DFT results

crystal	symmetry	case	functional	calculated energy band gap [eV]	experimental value
MgGeN2	R3m	+0.5% uniaxial strain along [0001]	TPSS	0.2	MgGeN2 (Pna21): band gap = 4.28 eV (film, optical transmittance)